| Crystal | Symmetry | System | Functional | Remark | Result | measured |
|---|---|---|---|---|---|---|
| molybdenum phosphide (MoP) | P3m1 | substitutional lead impurity at the molybdenum site (PbMo), 1 of 18 replaced | r²SCAN+rVV10 | - | ΔE_sub 6.1 eV | - |
| RbLuO₂ (rubidium lutetium oxide) | P6₃/mmc | - | PBEsol | - | average volume per atom 16 Å^3/atom | RbLuO2 (R-3m): volume 15.98 Å³/atom (diffraction) |
| KLaGeSe4 | P21 | - | HSE06 | - | calculated widest DOS gap near the Fermi level E_F 2.655 eV; calculated gap between the highest occupied and lowest unoccupied levels 2.655 eV | - |
| Ag-Cu compound Ag₈Cu | P1̄ | (0 0 1) face, slab thickness = 12.2 Å | PET-MAD-S 1.6 (machine-learned potential) | - | specific surface energy 1.1 J/m^2 | - |
| 9R-barium ruthenate | R3̄m | substitutional platinum impurity at the ruthenium site (PtRu) (site 1 of 2), 1 of 6 replaced | HSE06 | - | average DOS within approximately ±0.4 eV of the Fermi level 0.325 states/eV per atom | - |
| Y₆Ge₂Se₃S | P1̄ | neutral yttrium vacancy (VY) (next to 3 Ge and 3 Se), 36-atom cell, chemical potentials of the pure elements | r2SCAN | doubtful | ΔE_f 3.8 eV | - |
| In₃Al₂As₅ (indium aluminum arsenide) | C2/m | neutral aluminum vacancy (VAl), supercell of 30 atoms | r²SCAN+rVV10 | - | average DOS within approximately ±0.4 eV of the Fermi level 0.473 states/eV per atom | - |
| Pt-Ag compound Pt₂Ag | I4/mmm | - | optPBE-vdW | - | average DOS within approximately ±0.4 eV of the Fermi level 1.103 states/eV per atom | - |
| manganese tetraboride (MnB₄) | - | (010) thin film, ca. 11 Å thick, outermost boron exchanged for gallium | HISS | doubtful | electron work function 4.3 eV | - |
| Ba2Pt2Al | R-3m | (10-11) surface, 15.0 Å film | HSE06 | doubtful: the cells may differ in a second way, such as a distortion that only some of them made, so their differences needn't come from the stated change | electron work function 2.8 eV | - |
| In4GaP3As2 | Imm2 | - | PET-OMAD-S (machine-learned potential) | - | G_H 29.40 GPa; Hill Young's modulus E_H 76.08 GPa; Poisson's ratio (Voigt–Reuss–Hill average) 0.294; Vickers hardness (empirical model) 4.439 GPa; polycrystalline longitudinal sound velocity 4.459 km/s; speed of sound (shear waves, polycrystal) 2.409 km/s | - |
| Y6P5As | C2/m | (010) surface, 6.0 Å film | HSEsol | doubtful: it includes the strain energy of another functional's geometry | specific surface energy 1.8 J/m^2 | - |
| EuRh₂Ge₂ (europium rhodium germanide) | I4/mmm | - | MACE-MPA-0 (machine-learned potential) | - | average volume per atom 19 Å^3/atom | - |
| Pb₅SSe₂Te₂ | I4mm | - | HISS | - | calculated VBM–CBM gap 1.0 eV | - |
| Ti₂SnN (titanium tin nitride) | P6₃/mmc | substitutional arsenic impurity at the tin site (AsSn), 1 of 8 replaced | OFR2 | doubtful: it includes the strain energy of another functional's geometry | ΔE_sub -0.3 eV | - |
| Sr₄Ti₄O₁₁ (strontium titanium oxide) | Pmm2 | - | r2SCAN | - | lattice constant a 5.542 Å; b-axis lattice constant 7.805 Å; c-axis lattice parameter 5.545 Å | - |
| KCuH₂ (potassium copper hydride) | I4̄2d | - | AM05 | - | elastic tensor component C44 15.06 GPa; Poisson's ratio (Voigt–Reuss–Hill average) 0.288; polycrystalline longitudinal sound velocity 4.072 km/s; speed of sound (shear waves, polycrystal) 2.222 km/s; Debye temperature derived from elastic moduli 310.5 K | - |
| Ba₃STeSe | P2/m | - | LDA (VWN) | - | calculated VBM–CBM gap 1.6 eV | - |
| Mg₂CdZnS₄ (magnesium cadmium zinc sulfide) | Cm | - | PBEsol | - | lowest ω_opt(Γ) (< 0 if imaginary) 54.85 cm⁻¹; mean electronic dielectric constant ε_∞ 5.060; direction-averaged n(0) 2.249 | - |
| Zr3S | Cmcm | (010) surface, 10.0 Å film | HSE06 | doubtful: it includes the strain energy of another functional's geometry | specific surface energy 1.9 J/m^2 | - |
| cubic barium zirconate | Pm3̄m | neutral fluorine interstitial defect (Fᵢ), supercell of 40 atoms | PBEsol | - | total spin magnetic moment of the cell 1 μB; maximum local spin moment 0.240 μB | - |
| Ir-In-Al compound Ir₅InAl₄ | P4/mmm | (1 1 0) face, slab thickness = 8.4 Å | PBEsol | - | electron work function 5.0 eV | - |
| Rh-Co compound RhCo₃ | P4/mmm | (1 1 0) face, slab thickness = 7.2 Å | r2SCAN | - | average DOS within approximately ±0.2 eV of the Fermi level 0.872 states/eV per atom; spin polarisation in the vicinity of the Fermi level -72.01 %; maximum local spin moment 2.101 μB | - |
| Nb₄InGaB₂ (niobium indium gallium boride) | P6̄m2 | - | vdW-DF3-opt1 | - | average DOS within approximately ±0.4 eV of the Fermi level 0.343 states/eV per atom | - |